First-principles data

B3N2P in No. 44, ε_biax = +2.4% in the (100) plane; MACE-MPA-0 (machine-learned potential) (remark: doubtful: it relaxed to a cell whose proportions differ from the given one's by over 8%; without LO-TO splitting); highest Γ-point phonon frequency 699 cm^-1
zinc-blende TiN; DFT-r2SCAN; DOS within ~0.2 eV of EF 0.391 states/eV per atom; mean carrier speed at the Fermi energy 5.478 10⁵ m/s; shear modulus (VRH average) 91.58 GPa; aggregate Young's modulus Y (VRH) 240.6 GPa; energy difference ΔE vs. the rock salt (B1) structure 307.3 meV per atom; Voigt-Reuss-Hill Poisson ratio ν_VRH 0.313; vs experiment: TiN (Fm-3m): shear modulus = 210 GPa (polycrystal, 298 K), Young's modulus = 340 GPa, Poisson's ratio = 0.22
ZnLaLuSiO6 in R3; DFT-PBEsol; computed band-gap energy 4.34 eV
BiSbS2F2 in No. 31; DFT (LDA); computed band-gap energy 1.45 eV